| Crystal | Symmetry | Case | Functional | Remark | Result | experiment |
|---|---|---|---|---|---|---|
| CuAu2Hf | P4/mmm | - | mBEEF | - | atomic volume 16 A^3/atom | - |
| Al2GaIn3P6 | Pmm2 | - | PBEsol | - | static refractive index n(0) averaged over directions 3.168 | - |
| InS | P63/mmc | - | PET-OMat-S+D3(BJ) (machine-learned potential) | - | lowest zone-center optical phonon frequency (negative if imaginary) 24.88 cm-1 | - |
| ZnAg2Cl4 | I-42m | - | HISS+SOC | - | calculated band gap 4.6 eV | - |
| Cd2Zn3Se3Te2 | R3m | - | WC | doubtful: the gap is so narrow that the bands may be crossed or inverted | calculated band gap 0.1 eV | - |
| Ru2TbB2 | I4/mmm | -1.5% uniaxial strain along [110] | HSEsol | - | magnetic moment per atom 1.2 μB/atom | - |
| AgMo3 | Cmmm | - | r2SCAN | without LO-TO splitting | top zone-centre optical mode 251 cm-1 | - |
| Cs4OBrI | I4mm | - | r2SCAN+D3(BJ)-ATM | - | atomic volume 44 A^3/atom | - |
| AlYTe2 | Pm | - | r2SCAN | - | compression modulus 53 GPa | - |
| Sc2O | P4/nmm | - | r2SCAN | - | heat of formation -2.1 eV/atom | - |
| BeKSb | P-6m2 | - | r2SCAN | - | heat of formation -0.4 eV/atom | - |
| HfNH | F-43m | - | rSCAN | - | atomic volume 10 A^3/atom | - |
| ZnCdGeO4 | Imma | on the lattice of CdZnSnO4 | revM11 | - | calculated band gap 7.4 eV | - |
| VTiSi2C4 | Pm | - | AM05 | - | atomic volume 11 A^3/atom | - |
| NaLuSe2 | R-3m | - | PET-OMat-S (machine-learned potential) | - | lowest zone-center optical phonon frequency (negative if imaginary) 101.2 cm-1 | - |
| SnCd3S3Te | R3m | - | HSE06 | - | calculated minimum direct band gap 2.356 eV | - |
| ZrScBa2O6 | Fm-3m | - | PBEsol | - | atomic volume 14 A^3/atom | - |
| Zn6Te5S | Cm | +1% biaxial strain in the (001) plane | PBEsol+D3 | - | calculated band gap 0.6 eV | - |
| BiAuKRb | Ama2 | - | PBEsol | - | lowest zone-center optical phonon frequency (negative if imaginary) 17.87 cm-1 | - |
| Be2Cd2S3Se | Amm2 | - | r2SCAN | - | a 3.741 Å; length of lattice vector b 7.562 Å; c-axis length 11.36 Å; theoretical density 4.319 g/cm³; mean nearest-neighbour distance 2.267 Å; shortest S–neighbor distance in the first coordination shell 2.159 Å | - |
| Ir2TaSc | Cmmm | - | r2SCAN+SOC | doubtful: it includes the strain energy of another functional's geometry | heat of formation -0.8 eV/atom | - |
| M'-TaYO4 | P2/c | +2% biaxial strain in the (100) plane, other dimensions held | CAM-B3LYP | - | calculated minimum direct band gap 9.234 eV | unstrained TaYO4 (C2/c): optical gap 5.0 eV (single crystal, absorption edge from Tauc plots of polarized transmittance) |
| SnHf2Sb3 | P-4m2 | - | PBEsol | - | compression modulus 97 GPa | - |
| AlTi3 | Fmmm | - | LDA | - | atomic volume 16 A^3/atom | AlTi3 (P63/mmc): volume 16.72 Å³/atom (300 K, diffraction) |
| B8 MgTe | - | +1.5% biaxial strain in the (11-20) plane | MACE-MPA-0 (machine-learned potential) | - | atomic volume 27 A^3/atom | unstrained MgTe (P63mc): volume 32.42 Å³/atom (diffraction) |
| WSnS3Se | P3m1 | - | LAK | - | electronic DOS in a window of about ±0.2 eV centered on the Fermi energy 0.247 states/eV per atom | - |
| Ga4InN5 | Imm2 | - | PBEsol | - | lowest zone-center optical phonon frequency (negative if imaginary) 98.32 cm-1 | - |
| Al2NiMo | Fm-3m | +1% biaxial strain in the (001) plane | LDA | doubtful | E(ε) − E(0) 1.719 meV/atom | - |
| In4CaSb2 | R-3m | - | HSE06 | - | heat of formation -0.2 eV/atom | - |
| Ti4Te3Se | C2 | - | r2SCAN | without LO-TO splitting | top zone-centre optical mode 271 cm-1 | - |
| CuYLaGe | Amm2 | - | PBEsol | - | electron-phonon resistivity at 300 K 100 uOhm cm | - |
| TiFeCoIn | F-43m | - | vdW-DF2 | - | heat of formation -0.1 eV/atom | - |